| Crystal | Space group | System | Functional | Remark | Result | observed |
|---|---|---|---|---|---|---|
| ZnGa2GeN4 | I-42m | - | r2SCAN meta-GGA | - | density 6.075 g/cm³; mean distance to the nearest neighbour 1.909 Å; lattice constant a 4.531 Å; lattice constant c 8.880 Å; mean distance from the Ga site to its 4 nearest neighbours 1.951 Å | - |
| RuW3 | No. 221 | - | PBEsol+DMFT | - | largest lasting moment of a d shell in the paramagnet 0.110 μB; largest instantaneous moment of a d shell 1.552 μB; mass enhancement of the quasiparticles 1.042 | - |
| RhLiS2 | No. 164 | - | WC | - | formation energy -0.9 eV/atom | - |
| CsZn4BiAs2 | P4/mmm | at 1 GPa | r2SCAN meta-GGA | - | volume 25 Å³/atom | - |
| Ga4N2PAs | No. 6 | - | PET-OMAD-S (machine-learned potential) | - | volume 16 Å³/atom | - |
| Al6P3SbAs2 | Cm | - | MACE-MPA-0 (machine-learned potential) | - | formation energy -0.5 eV/atom | - |
| B19 PtV | No. 51 | +1.6% uniaxial strain parallel to [010] | r2SCAN+SOC | - | volume 14 Å³/atom | unstrained PtV (P4/mmm): volume 14.08 Å³/atom (diffraction) |
| Zr2Hf2CN3 | No. 47 | - | DFT (PBEsol) | - | formation energy -1.7 eV/atom | - |
| LaCuS2 | P3m1 | +0.75% shear strain between [0001] and [1-100] | r2SCAN+SOC | - | energy relative to the unstrained cell 0.086 meV/atom; shear stress 0.163 GPa | - |
| Al2In2NSb3 | No. 25 | - | HSE06 hybrid DFT | doubtful: it includes the strain energy of another functional's geometry | formation energy 0.0 eV/atom | - |
| D0a Ni3Ta | - | - | r2SCAN meta-GGA | - | lattice constant a 4.207 Å; lattice constant b 5.060 Å; lattice constant c 4.506 Å; density 12.36 g/cm³; mean distance to the nearest neighbour 2.504 Å | a = 4.25, b = 5.114, c = 4.542 Å (diffraction, on the paper's own axes) |
| Au3SF2 | Immm | +0.8% uniaxial strain along [100] | r2SCAN+D3(BJ)-ATM | - | density of states within about 0.2 eV of the Fermi level 0.221 states/eV per atom; energy relative to the unstrained cell 0.228 meV/atom; uniaxial stress, positive in tension 0.538 GPa | - |